First-principles data

When the (10-10) surface of NaLi2H3 (P-3m1) (7.9 Å film) is calculated with LDA, the E_vac − E_VBM is 3.53 eV.
We ran PBEsol on the (0001) surface of GaAlO3 (R-3) (4.4 Å film) and found that its average nearest-neighbor distance is 1.807 Å, its film thickness (nucleus to nucleus) is 2.759 Å and its shortest interatomic distance is 1.785 Å.
When a neutral vacant Ni site (Va_Ni) in intermetallic Fe₆PtNi (P4/mmm, no. 123) (32-atom cell) is calculated with PBEsol, the mean radial shift ⟨Δr⟩ of the defect's first neighbours (negative if inward) is -0.080 Å and the displacement d_max of the most displaced host atom is 0.086 Å.
When intermetallic AgAu₄CuSn₆ (R3, no. 146) is calculated with PET-OMAD-S (machine-learned potential), the bulk modulus B is 82 GPa.
We ran PBEsol on a (1 0 0) slab of aluminum gallium arsenide (Al₂GaAs₃) (I-4m2, no. 119) (8.0 Å film) and found that its average nearest-neighbor distance is 2.443 Å, its film thickness (nucleus to nucleus) is 6.562 Å and its shortest interatomic distance is 2.430 Å.
When potassium lanthanum titanium oxide (KLaTi₂O₆) (I-42m, no. 121) is calculated with r²SCAN (remark: doubtful), the effective mass of electrons is 1.13 mₑ.
When a (0 1 0) slab of ordered Sn₀.₅Si₀.₅O₂ (Cmmm, no. 65) (13.0 Å film) is calculated with PBEsol+D3, the E_vac − E_VBM is 7.33 eV.
We ran r²SCAN on a neutral vacant Cr site (Va_Cr) in cadmium thiochromite thiospinel (28-atom cell) and found that its mean radial shift ⟨Δr⟩ of the defect's first neighbours (negative if inward) is 0.132 Å and its displacement d_max of the most displaced host atom is 0.162 Å.
We ran rVV10 on MoC (molybdenum monocarbide) (P6₃/mmc, no. 194) and found that its density of states within about 0.2 eV of the Fermi energy is 0.389 states/eV per atom.
We ran GLLB-SC on hafnium tin sulfide (HfSn₂S₆) (C2/m, no. 12) and found that its direction-averaged hole mass mh (harmonic mean) is 0.617 mₑ.
When a Mn dopant on a Sc site (Mn_Sc) (site 1 of 3) in scandium indium nitride (Sc₅InN₆) (Cmmm, no. 65) (1 in 10) is calculated with r²SCAN, the substitution energy E_sub is 3.84 eV.
When a neutral vacant C site (Va_C) in TiNbCN (P4/mmm, no. 123) (32-atom cell, from the pure elements) is calculated with MACE-MPA-0 (machine-learned potential), the E_form is 0.69 eV.
When ordered In₀.₈Ga₀.₂Bi (I-4m2, no. 119) is calculated with r²SCAN (remark: doubtful), the density of states within about 0.2 eV of the Fermi energy is 0.081 states/eV per atom.
We ran r²SCAN on an O dopant on a N site (O_N) (site 5 of 8) in ordered W₀.₃₇₅Mo₀.₆₂₅N (P3m1, no. 156) (4.17% O) and found that its cell parameter a is 2.850 Å, its cell length c is 23.01 Å, its ⟨dNN⟩ (dopant site, 6-fold coordination) is 2.239 Å and its change in average atomic volume is 0.190 %.
When a Mg dopant on an Al site (Mg_Al) in wurtzite aluminium nitride (P6₃mc, no. 186) (1 in 18) is calculated with PBE, the cell parameter a is 3.149 Å, the cell length c is 5.017 Å, the ⟨dNN⟩ (dopant site, 4-fold coordination) is 2.052 Å and the change in average atomic volume is 1.303 %.
As measured, GeS0.5Se0.5 (alloy, Pnma) has an ionisation energy of 5.6 eV (XPS). When an isolated sheet of ordered GeS₀.₅Se₀.₅ (Pmc2₁, no. 26) (2 layers) is calculated with HSE06 (remark: doubtful), the E_vac − E_VBM is 5.02 eV.
When scandium indium aluminum nitride (Sc₂InAlN₄) (C2/m, no. 12) is calculated with PBE (remark: without LO-TO splitting), the highest optical phonon frequency at Γ is 640 cm⁻¹.
We ran EAM (force field) on the (110) surface of Fe2CoNi (Pmmm) (7.9 Å film) and found that its γ_surf is 1.59 J/m².
When a (1 1 0) slab of intermetallic Ta₃Ti (Fm-3m, no. 225) (9.3 Å film) is calculated with EAM (force field), the γ_surf is 1.81 J/m².
Experiment gives bulk Te (P3121) a band gap of 0.33 eV (298 K). We ran HSE06 on the (0001) surface of trigonal Te (P3221) (21.9 Å film) and found that its calculated bandgap is 0.00 eV.
When a (0001) slab of platinum bismuth antimonide (Pt₂Bi₃Sb) (R-3, no. 148) (11.9 Å film) is calculated with PBE, the density of states within about 0.2 eV of the Fermi energy is 0.599 states/eV per atom.
When ordered Hf₀.₆Ti₀.₄N (C2/m, no. 12) is calculated with PBE, the lowest ω_opt(Γ) (< 0 if imaginary) is 106.3 cm⁻¹.
When zirconium niobium oxide (ZrNbO₄) (P-4m2, no. 115) is calculated with PW91 (remark: doubtful), the density of states within about 0.4 eV of the Fermi energy is 0.507 states/eV per atom.
We ran rev-vdW-DF2 on the neutral Cu interstitial (Cuᵢ) in SnTe₂ (tin ditelluride) (I4₁/amd, no. 141) (24-atom cell) and found that its density of states within about 0.4 eV of the Fermi energy is 0.645 states/eV per atom.
We ran PBE on a (11-20) slab of ScV₂N₂Br (P-6m2, no. 187) (7.8 Å film) and found that its γ_surf is 0.58 J/m².
When a (0 1 0) slab of manganese iridium silicide (MnIrSi) (Pnma, no. 62) (3.9 Å film) is calculated with PET-OMat-S (machine-learned potential), the γ_surf is 2.11 J/m².
When the (100) surface of CoPdSi2 (P21) (9.2 Å film) is calculated with SevenNet-0 (machine-learned potential), the γ_surf is 0.73 J/m².
When a neutral vacant Ge site (Va_Ge) (site 8 of 9) in ordered Ge₀.₇₅Si₀.₂₅ (Cm, no. 8) (36-atom cell) is calculated with PBEsol, the mean radial shift ⟨Δr⟩ of the defect's first neighbours (negative if inward) is -0.298 Å and the displacement d_max of the most displaced host atom is 0.362 Å.
We ran PET-OMAD-S (machine-learned potential) on a (11-20) slab of intermetallic Au₂In₃Sn (R3m, no. 160) (4.6 Å film) and found that its γ_surf is 0.63 J/m².
Measurements on SbI3 (R-3) find a band gap of 2.3 eV. When rhombohedral antimony(III) iodide (R-3, no. 148) is calculated with HSE06 (remark: doubtful: the step to a band edge, which was taken from another method's bands, may not hold here), the calculated smallest valence-to-conduction band gap at the same k-point is 2.625 eV.
We ran SevenNet-0 (machine-learned potential) on the (001) surface of MnP-type NiSi (Pnma) (11.3 Å film) and found that its γ_surf is 1.44 J/m².
We ran r²SCAN on the neutral Sr self-interstitial (Srᵢ) in rock-salt strontium monoxide (Fm-3m, no. 225) (32-atom cell, Sr-rich) and found that its E_form is 7.26 eV.